Simulation summary

Crystal; Symmetry; Case; Method; Volume [Å³/atom]; experiment
HgSrGeSe4; Ama2; pressurized to 3 GPa; GGA-PBEsol; 25.3; HgSrGeSe4 (Ama2) at ambient pressure: volume 27.61 Å³/atom (293 K, diffraction)
GeI3; R-3; -3% biaxial strain in the (10-10) plane; rev-vdW-DF2; 40.5; -
FeTaN4; P21212; -; PET-OMat-S (machine-learned potential); 9.1; -
Cu2ZnSnS4; Pmn21; -1.2% biaxial strain in the (010) plane; GGA-PBEsol; 19.2; unstrained Cu2ZnSnS4 (I-4): volume 20.02 Å³/atom (293 K, diffraction)